Computed values

formula; symmetry; case; theory; remark; result; experiment
SrTl; Pm-3m; -; DFT-PBE; without LO-TO splitting; highest phonon wavenumber at q = 0 (without LO–TO splitting) 85 cm^-1; -
Cr1 O6 W1; Cmm2; +3.6% shear deformation between [010] and [001]; DFT-PBEsol; doubtful; directionally averaged hole effective mass (harmonic mean) 1.787 m₀; -
Al4 Mo2 Ni1 Rh1; R3̄m; pressure: 12 GPa; r2SCAN+rVV10; -; near-Fermi-level density of states (DOS, window half-width ≈ 0.2 eV) 0.949 states/eV per atom; -
Al1 N3 P2; Fmm2; -; optB88-vdW; -; calculated band gap 0.00 eV; -
Ca4 O1 P2; I4/mmm; -; GLLB-SC; -; directionally averaged hole effective mass (harmonic mean) 0.620 m₀; -
tetragonal AgGaS₂; -; -; DFT (LDA); without LO-TO splitting; highest phonon wavenumber at q = 0 (without LO–TO splitting) 364 cm^-1; highest zone-centre phonon = 368 cm⁻¹ (a transverse E mode)
B2 PtAl; Pm-3m; -0.75% biaxial strain in the (001) plane; DFT (LDA); -; "near-Fermi-level density of states (DOS, window half-width ≈ 0.2 eV) 0.333 states/eV per atom; strain energy E_s 0.391 meV/atom; mean in-plane stress (negative in compression) -0.095 GPa"; -
Co4GeSi3; R3; -1% uniaxial strain along [11-20]; DFT (r2SCAN); -; "unit-cell edge length a 6.252 Å; unit-cell edge length c 7.735 Å; density 7.519 g/cc; mean nearest-neighbor separation 2.305 Å; shortest bond length from Ge to its first coordination sphere 2.348 Å; longest Ge–X distance (X = first-shell neighbor) 2.762 Å"; -